GaSeTeTl [R3m] by HISS+SOC => theoretical band gap 0.00 eV
TaNbPd4 [Cmmm], +1% biaxial strain in the (001) plane by HSEsol => theoretical band gap 0.00 eV
HoBi2O4I [P4/mmm] by mBEEF => theoretical band gap 1.91 eV
BaNb2O6 [Pmma], +2.4% biaxial strain in the (001) plane by HSE => theoretical band gap 3.13 eV; vs measured: unstrained BaNb2O6 (C2221): band gap = 3.84 eV (powder, diffuse reflectance)